{"formula": "Ti3Si", "sg": "Pm-3m", "xc": "RPA@r²SCAN", "enthalpy of formation [eV/atom]": -0.38}
{"formula": "FrCsIn2S4", "sg": "C2", "xc": "TASK", "directionally averaged hole effective mass (harmonic mean) [m0]": 1.795}
{"formula": "ZnGeSb", "sg": "P-3m1", "xc": "HSE12s+SOC", "density of states N(E) averaged over approximately EF ± 0.2 eV [states/eV per atom]": 0.138}
{"formula": "NbAgNi4", "sg": "F-43m", "xc": "HSE06", "enthalpy of formation [eV/atom]": -0.01}
{"formula": "CaYCdAg", "sg": "F-43m", "xc": "HSE06", "calculated band gap Eg [eV]": 0.00}
{"formula": "MgSe2", "sg": "C2/m", "xc": "HSE06", "remark": "doubtful: it includes the strain energy of another functional's geometry", "ΔE relative to Pnnm [meV per atom]": 80.47}
{"formula": "InGaAsBi", "sg": "I212121", "case": "on the lattice of InGaAsSb", "xc": "r2SCAN", "calculated band gap Eg [eV]": 0.00}
{"formula": "CuAl3Ga2O8", "sg": "Imm2", "xc": "HSE06", "Hill-averaged shear modulus GH [GPa]": 88.73, "isotropic Young's modulus in the Voigt–Reuss–Hill (VRH) scheme [GPa]": 232.2, "highest zone-center phonon frequency of the computed cell [cm^-1]": 784.6, "νH": 0.309, "isotropic aggregate VP [km s⁻¹]": 7.957, "polycrystalline shear wave velocity [km s⁻¹]": 4.186}
{"formula": "NaGaO2", "sg": "I-42d", "xc": "HSE06", "calculated lowest direct bandgap [eV]": 4.529}
{"formula": "CsRbLi2Zn2O4", "sg": "C222", "case": "-2% axial strain in the [001] direction", "xc": "r2SCAN", "E_strain [meV per atom]": 2.185, "uniaxial stress (tension positive) [GPa]": -2.398}
{"formula": "ScRu3B2", "sg": "P6/mmm", "case": "at the lattice parameters of LuRu3B2", "xc": "PBEsol", "out-of-plane (c-axis) ρλ product [10⁻¹⁶ Ω m²]": 8.357}
{"formula": "CaGaN", "sg": "P42/mmc", "xc": "PET-OMAD-S (machine-learned potential)", "V/N [Å3/atom]": 16.5, "experiment": "CaGaN (P4/nmm): volume = 16.05 Å³/atom (diffraction)"}
{"formula": "YRh3Sn2", "sg": "P6mm", "xc": "r2SCAN", "out-of-plane (c-axis) ρλ product [10⁻¹⁶ Ω m²]": 10.19}
{"formula": "ZrTiZn2Cu2In2", "sg": "P-4m2", "xc": "PBEsol", "lowest zone-center optical phonon frequency (negative if imaginary) [cm^-1]": 52.52, "ρph(300 K) in the ab plane [uOhm cm]": 34.33, "phonon resistivity ρph parallel to c at T = 300 K [uOhm cm]": 35.96, "λ": 0.349, "electron mean free path at 300 K [nm]": 5.993}
{"formula": "Mg3CdO4", "sg": "P-6m2", "xc": "PBEsol", "Hill-averaged shear modulus GH [GPa]": 41.87, "isotropic Young's modulus in the Voigt–Reuss–Hill (VRH) scheme [GPa]": 113.0, "elastic tensor component C11 [GPa]": 165.3, "elastic tensor component C12 [GPa]": 127.4, "elastic tensor component C13 [GPa]": 82.87}
{"formula": "Mg4AsPN6", "sg": "Cm", "xc": "PBEsol", "bulk modulus [GPa]": 146}
{"formula": "Sc4IrAg3", "sg": "P4/mmm", "xc": "PBEsol", "density of states N(E) averaged over approximately EF ± 0.2 eV [states/eV per atom]": 0.830}
{"formula": "Hf2TiTe6", "sg": "P-3m1", "xc": "HSE06+D3(BJ)", "density of states N(E) averaged over approximately EF ± 0.2 eV [states/eV per atom]": 0.245}
{"formula": "MgScMn2Al", "sg": "I-4m2", "xc": "PBEsol", "remark": "doubtful", "nearest-neighbor distance averaged over all atoms [Å]": 2.377}
{"formula": "Ti2Sn", "sg": "Cmmm", "xc": "SevenNet-0 (machine-learned potential)", "remark": "without LO-TO splitting", "highest Γ-point phonon frequency [cm^-1]": 210}
{"formula": "Sc3S4", "sg": "I4/mmm", "case": "+1.6% biaxial strain in the (100) plane", "xc": "vdW-DF2", "calculated band gap Eg [eV]": 0.00}
{"formula": "AgSnBr3", "sg": "P1", "xc": "HSE06", "calculated band gap Eg [eV]": 3.14}
{"formula": "CsKAu2F8", "sg": "Imm2", "xc": "SG4", "enthalpy of formation [eV/atom]": -1.69}
{"formula": "AlBN2", "sg": "P-4m2", "case": "at 5 GPa", "xc": "PBEsol", "V/N [Å3/atom]": 7.9}